Simulation summary

Compound & Symmetry & Case & Functional & Result & observed \\
\hline
TlAg2AlTe4 & I-4 & - & DFT-HSE06 & calculated direct band gap 0.91 eV & - \\
ZnGe$_2$Se$_3$ & P3m1, trigonal & - & DFT-HSE06 & calculated direct band gap 1.47 eV & - \\
CsPSe$_2$ & C2/m, monoclinic & - & DFT-HSE06 & calculated direct band gap 2.12 eV; density ρ 3.18 g/cm³; energy above the convex hull of competing phases 98 meV/atom & - \\
Na3SbS4 & I-43m & - & DFT-HSE06 & calculated direct band gap 3.25 eV; density ρ 2.83 g/cm³; energy above the convex hull of competing phases -13 meV/atom & - \\
TlPbSeCl & P4/mmm, tetragonal & - & DFT-HSE06 & calculated direct band gap 0.45 eV; calculated band gap including spin-orbit coupling 0.00 eV & - \\
zirconium fluoride ZrF$_3$ & P4/n, tetragonal & - & DFT-r2SCAN & calculated direct band gap 0.86 eV & - \\
rubidium tungsten oxide Rb$_2$W$_4$O$_{13}$ & Pbcm, orthorhombic & - & DFT-HSE06 & calculated direct band gap 3.99 eV & - \\
OF$_2$ & Aea2, orthorhombic & ISPIN = 1 & r²SCAN+rVV10 & calculated direct band gap 3.45 eV & - \\
bismuth vanadium oxide BiVO$_4$ & P4/nbm, tetragonal & - & DFT-r2SCAN & calculated direct band gap 1.67 eV & - \\
LiSn(CN$_2$)N & P3m1, trigonal & - & DFT-HSE06 & calculated direct band gap 0.91 eV; density ρ 3.87 g/cm³; energy above the convex hull of competing phases 268 meV/atom & - \\
indium telluride InTe & R3m, rhombohedral & - & r²SCAN+rVV10 & calculated direct band gap 0.75 eV & InTe (tetragonal TlSe-type, I4/mcm): band gap 0.4 eV (77 K, scanning tunnelling spectroscopy) \\
InTeI & R3m, rhombohedral & - & DFT-HSE06 & calculated direct band gap 1.84 eV & - \\